Simulation summary

At the PBEsol level, rhombohedral CaCo4O8 (space group R-3m, rhombohedral) (-1% [0001] uniaxial strain) shows a calculated VBM–CBM gap of 0.0 eV.
According to PBE, tetragonal Ba2Bi (space group I4/mmm, tetragonal) ((001) biaxial strain, ε = +2%) has a near-Fermi-level density of states (DOS, window half-width ≈ 0.2 eV) of 0.584 states/eV per atom, a ΔE vs. the undeformed cell of 3.988 meV atom⁻¹ and a ⟨σ∥⟩ (tension positive) of 0.714 GPa.
As measured, KMnF3 (Pm-3m) has a density of 3.409 g/cm³ (cubic perovskite, 298 K, X-ray density) and a = 4.184 Å (293 K, diffraction). At the PBEsol level, cubic perovskite potassium manganese fluoride (space group Pm-3m, cubic) shows a mass density of 3.483 g/cc, a ⟨dNN⟩ of 2.252 angstrom, a lattice parameter a of 4.160 angstrom and a ⟨d⟩ from the K site to its 12 NNs of 2.942 angstrom.
At the PBEsol level, monoclinic Pb3Hg2Te5 (space group C2/m, monoclinic) ((100) biaxial strain, ε = +1.2%) shows a lattice parameter a of 14.40 angstrom, a b of 4.509 angstrom, a lattice constant c of 10.94 angstrom, a mass density of 8.916 g/cc, a ⟨dNN⟩ of 3.097 angstrom and a minimum distance from Pb to its nearest neighbors of 3.162 angstrom.
At the HSE06 level, triclinic LiGaMo2O8 (space group P-1, triclinic) ((010) biaxial strain, ε = -3.6%) shows a calculated smallest direct gap of 4.651 eV.
According to PBE, hexagonal ErDy2Co13B2 (space group P6/mmm, hexagonal) has a heat of formation of -0.2 eV per atom.
According to PBEsol, tetragonal TbTe2 (space group P4/nmm, tetragonal) ((001) biaxial strain, ε = +0.75%) has an out-of-plane strain normal to (001) of -0.494 %.
At the PBE level, orthorhombic W2MoN3 (space group Amm2, orthorhombic) ((010) biaxial strain, ε = -1.5%) (remark: doubtful) shows a ΔE vs. the undeformed cell of 11.48 meV atom⁻¹.
According to HSE06, rhombohedral Ge7Si3 (space group R3m, rhombohedral) (+3% [0001] uniaxial strain) has a calculated smallest direct gap of 0.902 eV.
At the PBEsol level, rhombohedral Co2PI (space group R-3m, rhombohedral) (same cell size and shape as Fe2PI) shows a near-Fermi-level density of states (DOS, window half-width ≈ 0.2 eV) of 0.712 states/eV per atom and an average electron speed at the Fermi level of 2.479 10⁵ m/s.
At the LDA level, tetragonal TiMoAl6 (space group P4/mmm, tetragonal) shows an average volume per atom of 15 Å3/atom.
At the AM05 level, PdFe2 (space group Fmmm) shows an average volume per atom of 13 Å3/atom.